First-principles data

Task: estimate the r²SCAN result for B-Ta2O5 (-1.5% biaxial (001) strain at constant perpendicular cell length).
Answer: mean distance to the closest neighbouring atom 1.884 Å, shortest O–neighbor distance in the first coordination shell 1.835 Å and largest O–ligand distance in the first coordination shell 2.156 Å

Q: What does HSE give for Mg3Zn2S3Se2 in R3m (-2.25% uniaxial strain along [1-100])?
A: The calculated bandgap energy is 3.08 eV.

Task: estimate the DD-r²SCANH result for HgAlSeBr in Cm.
Answer: calculated bandgap energy 3.18 eV

When Li3Sb (Fm-3m) is measured, the volume is 17.75 Å³/atom (diffraction).
Q: What does GGA-PBEsol give for cubic Li3Sb?
A: The volume per atom is 17.1 Å^3/atom.

Task: estimate the HSE06+D3(BJ) result for Na2PtI2Br4 in P-1.
Answer: reciprocal of the direction-averaged inverse hole effective mass 0.734 mₑ, Voigt–Reuss–Hill shear modulus 8.79 GPa, isotropic Young's modulus in the Voigt–Reuss–Hill (VRH) scheme 22.67 GPa, largest normal-mode wavenumber at the simulation cell's Brillouin-zone center 236.7 cm-1, ΔE_mix vs. R-3 Na2PtI6 and R-3 Na2PtBr6 7.926 meV atom⁻¹ and ν_H 0.289

Q: What does r²SCAN give for Ge2SnTe2S2 in Cm?
A: The volume per atom is 26.5 Å^3/atom.

Experimentally, unstrained Cu2O (Pn-3m) has a band gap of 2.2 eV (0 K).
Task: estimate the HSE result for Cu2O in Pn-3m (-3% uniaxial strain along [110]).
Answer: calculated minimum direct band gap 2.008 eV

Task: estimate the PET-OMAD-S (machine-learned potential) result for Mg2SnS3O in Cm (+3.6% shear strain between [001] and [010]) (remark: without LO-TO splitting).
Answer: top zone-centre optical mode 552 cm-1

In experiments on unstrained ReO3 (Pm-3m), the volume is 13.02 Å³/atom (diffraction).
Task: estimate the GGA-PBEsol result for cubic ReO3 (uniaxially strained by +1% along [111]).
Answer: volume per atom 13.2 Å^3/atom

Q: What does SevenNet-l3i5 (machine-learned potential) give for SrCu in R-3m?
A: The heat of formation is -0.12 eV/atom.

Task: estimate the HSE result for TiTaC2 in P4mm (remark: doubtful: it includes the strain energy of another functional's geometry).
Answer: heat of formation -0.94 eV/atom

Task: estimate the GGA-PBEsol result for Si2GeO6 in Cc.
Answer: largest normal-mode wavenumber at the simulation cell's Brillouin-zone center 1119 cm-1 and ΔE_mix vs. C2/c SiO2 and C2/c GeO2 9.724 meV atom⁻¹

Q: What does GGA-PBEsol give for TiPdCuGa in F-43m?
A: The volume per atom is 13.9 Å^3/atom.

Q: What does GGA-PBEsol give for Ca2HfZrGe2O10 in P-1?
A: The one-third of the trace of the high-frequency dielectric tensor is 3.895 and the mean long-wavelength refractive index is 1.974.

Q: What does HSE06+D3(BJ) give for NbSnS2Se2 in P-6m2 (at 2 GPa)?
A: The volume per atom is 19.9 Å^3/atom.

Task: estimate the r²SCAN result for SrTiP2O8 in P-3.
Answer: heat of formation -2.98 eV/atom